Simulation summary

Within PBE0@PBE, A-type lanthanum oxide (uniaxially strained by +1% along [11-20]) is found to have a computed band gap of 6.42 eV. Experiment gives unstrained La2O3 (P-3m1) a band gap of 5.5 eV (optical edge).